Computed values

Task: estimate the LDA result for AgCu (space group P4/nmm) (remark: doubtful: it includes the strain energy of another functional's geometry).
Answer: formation energy from the elements 0.08 eV per atom

Q: What does r2SCAN give for AgCuIn₄ (space group I422) (remark: doubtful: it includes the strain energy of another functional's geometry)?
A: The formation energy from the elements is 0.00 eV per atom.

Q: What does PBE+D3(BJ) give for K2O (space group P-3) (remark: doubtful: it includes the strain energy of another functional's geometry)?
A: The formation energy from the elements is -1.11 eV per atom.
Measurements on K2O (Fm-3m) find a formation enthalpy of -361.5 kJ/mol, or -1.249 eV/atom (298 K).

Task: estimate the r2SCAN result for Zn₃Cd₅S₄Se₂Te₂ (space group Cm).
Answer: formation energy from the elements -0.72 eV per atom

Q: What does PET-OMat-S (machine-learned potential) give for a freestanding sheet of orthorhombic SiP (space group Cmc2₁) (1 layer thick) (remark: doubtful: it includes the strain energy of another functional's geometry)?
A: The formation energy from the elements is -0.17 eV per atom.

Task: estimate the PET-OMAD-S (machine-learned potential) result for AlInGa2S6 (space group R3).
Answer: formation energy from the elements -0.69 eV per atom

Task: estimate the LDA result for Al₂In₂AsSb₃ (space group Amm2).
Answer: formation energy from the elements -0.17 eV per atom

Q: What does rSCAN give for HfWO4 (space group P21) (remark: doubtful: it includes the strain energy of another functional's geometry)?
A: The formation energy from the elements is -2.81 eV per atom.

Q: What does LDA give for ordered Sn₀.₅Ge₀.₅ (space group Fmmm)?
A: The formation energy from the elements is 0.17 eV per atom.

Task: estimate the MACE-MPA-0 (machine-learned potential) result for ZrGeSb (space group P4/nmm).
Answer: formation energy from the elements -0.61 eV per atom

Task: estimate the PBE+D3 result for ordered Ga₀.₈Al₀.₂P (space group Imm2).
Answer: formation energy from the elements -0.47 eV per atom

Q: What does PBE give for cubic PdS₂?
A: The formation energy from the elements is -0.20 eV per atom.
When PdS2 (Pbca) is measured, the formation enthalpy is -78 kJ/mol (give or take 0.044, at 298 K).